First-principles data

InMoO4(OH) (P-1) | HSE06+D3 | average volume per atom 14.6 A^3/atom
Sc5GaS4 (I4/m) | DFT-r2SCAN | crystallographic density D_x 3.82 g/cm^3 | formation energy with respect to competing phases 17 meV per atom | cohesive energy per atom 5.29 eV/atom | N(E_F) 0.34 per eV per atom
ordered RhIn0.5Ga0.5 (110) surface (Fm-3m) | DFT-r2SCAN | surface formation energy 1.14 J/m2
AcScGe (I4/mmm) | DFT-r2SCAN | crystallographic density D_x 6.85 g/cm^3 | cohesive energy per atom 4.55 eV/atom
GaSbO3 (R-3) | rev-vdW-DF2 | average volume per atom 15.1 A^3/atom
LiPrO2 (P21/c) | r2SCAN+rVV10 | average volume per atom 12.6 A^3/atom
Li3Y7Ge2S8 (R3m) | DFT-HSE06 | calculated band-gap energy 0.00 eV
NaAcMg4Zn12N12 (P3) | HSEsol | average volume per atom 11.6 A^3/atom
ThMnAsN (P4/nmm) | DFT-r2SCAN | average volume per atom 19.0 A^3/atom
Na2Y2Hg3 (P4mm) | r2SCAN+rVV10 | magnetic moment 0.00 μB/atom
Zr3InN (011) surface (Cmcm) | r2SCAN+rVV10 | vacuum work function 3.71 eV
Sr2ZnS3 (Pnma) | DFT-HSE06 | calculated band-gap energy 3.38 eV
CaCrO4 (I41/amd) | r2SCAN+rVV10 | Wulff-averaged surface energy 0.59 J/m2 | fraction of the Wulff shape covered by the predominant {hkl} family 59 % | flatness of the Wulff polyhedron 1 | elongation ratio of the Wulff shape 1.57 | degree of sphericity of the equilibrium crystal habit 0.86 | ΔE_f (5 nm particle) -2.494 eV/atom
Zr3As (P4/nmm) | DFT-r2SCAN | formation energy -0.53 eV/atom
Cs2La6Ge5Se7 (P1) | DFT-r2SCAN | formation energy -1.53 eV/atom
CuZnBeGaS4 (P2221) | DFT-HSE06 | calculated minimum vertical gap between the valence and conduction bands 3.03 eV
CaSn2Ru(SO4)6 (R3) | r2SCANh | calculated minimum vertical gap between the valence and conduction bands 1.63 eV | calculated electronic band gap E_g with SOC included 1.50 eV | crystallographic density D_x 3.19 g/cm^3 | formation energy with respect to competing phases 23 meV per atom
Zn2GeO4 (R-3) | DFT-r2SCAN | stabilisation energy of the self-trapped hole relative to the delocalised hole 0.51 eV | depth of the in-gap state of the self-trapped hole 1.45 eV
ordered Mg0.5Cd0.5SnP2 (I-4) | HSEsol | magnetic moment 0.00 μB/atom
Ba5Ta4O15 (P-3m1), (0001) surface | DFT-r2SCAN | ionization potential (IP) 4.96 eV
GaAl4Cr2V5O18 (110) surface (P-1) | DFT-r2SCAN | surface formation energy 1.51 J/m2
FeAs3 (P-1) | DFT-r2SCAN | magnetic moment 0.00 μB/atom
Au (Cmcm) | r2SCAN+D4 | average volume per atom 17.6 A^3/atom; vs experiment: Au (Fm-3m): volume = 16.88 Å³/atom (293 K, diffraction)
Ti16Ru15Sb (Fm-3m), single antimony impurity atom | DFT-PBEsol (remark: with the Sb on Ti) | impurity solution enthalpy -0.42 eV | dopant solution energy at the solubility limit 0.07 eV | volume change per dopant atom 4.3 Å^3 | binding energy of the impurity-vacancy pair 0.29 eV